zinc-blende ZnSe(110) surface, 10.0 Å thick film by PBE0@PBE → ionisation energy 6.74 eV; vs experimental value: ionisation energy 6.82 eV ((110) face, photothreshold)
rutile germanium(IV) oxide(100) surface, 13.3 Å thick film by PBE+D3(BJ) → ionisation energy 8.30 eV
Mg5O6Zn(010) surface in Cmmm, #65, 19.0 Å thick film by PBEsol+D3(BJ) → ionisation energy 4.29 eV
orthorhombic zinc monoantimonide(010) surface in Pbca, #61, 11.5 Å thick film by DFT-PBE → ionisation energy 4.34 eV
Cd2ClP(11-20) surface in P3m1, #156, 6.5 Å thick film by DFT-PBEsol → ionisation energy 5.43 eV
GaS in P63mc, sheet, 2 layers by PBE+D3(BJ) → ionisation energy 5.98 eV; vs experimental value: GaS (P63/mmc): ionisation energy 6.5 eV (ultraviolet photoemission in ultrahigh vacuum)
1T-Li2MnO2(0001) surface, 10.5 Å thick film by PBEsol+U → ionisation energy 2.46 eV
AsIn6P5(010) surface in Cm, #8, 12.5 Å thick film by DFT-PBE → ionisation energy 5.22 eV
Cl2Li5N(11-20) surface in R-3m, #166, 3.6 Å thick film by r2SCAN+D3(BJ) → ionisation energy 3.06 eV
Si5Sn(010) surface in Imm2, #44, 5.9-Å-thick slab passivated with hydrogen by DFT (LDA) → ionisation energy 4.42 eV
α-cristobalite SiO2 in P41212, (001) surface, 5.2 Å film by DFT (LDA) → ionisation energy 7.94 eV; vs experimental value: SiO2 (amorphous): ionisation energy 9.4 eV
SnS (stannous sulfide), two-dimensional (2D) nanosheet by DFT-HSE06 → ionisation energy 4.81 eV
C6PbSi5(10-10) surface in P31m, #157, 9.6 Å thick film by DFT-PBEsol → ionisation energy 6.05 eV
HfSiO4 (hafnium(IV) silicate) in Cmmm, #65, (010) facet, 6.5 Å thick film by DFT-PBE → ionisation energy 7.43 eV
BeMgO2(11-20) surface in P3m1, #156, 10.5 Å thick film by DFT-PBE → ionisation energy 5.23 eV
Si in Ia-3, (001) surface, 6.7 Å film, hydrogen-capped by DFT (LDA) → ionisation energy 4.33 eV
SSeW in R3m, #160, two-dimensional (2D) nanosheet, 3-layer by DFT (LDA) (remark: doubtful) → ionisation energy 4.09 eV
TiSiC2 in P3m1, (11-20) surface, 9.7 Å film by DFT-PBEsol → ionisation energy 4.31 eV
3R-MoSSe in R3m, sheet, 2 layers by rVV10 (remark: doubtful) → ionisation energy 4.54 eV
Al5GaN6, film with its surfaces parallel to the (10-10) planes, thickness ≈ 9 Å, indexed as {11-20} in the underlying hexagonal cell, In substituted for the outermost Al by optB88-vdW → ionisation energy 5.40 eV
In3Al2NAs4 in R3m, (010) surface, 4.0 Å film by DFT-PBEsol → ionisation energy 5.40 eV
ordered YSc0.5Ga0.5N2(11-20) surface in R3m, #160, 4.9 Å thick film by DFT-HSE06 → ionisation energy 3.75 eV
cubic gallium monophosphide(110) surface, 21.1 Å thick film by DFT-PBEsol → ionisation energy 5.28 eV; vs experimental value: ionisation energy 6.01 eV ((110) face)
InGaAlP3 in P3m1, (11-20) surface, 8.0 Å film by DFT-PBEsol → ionisation energy 5.44 eV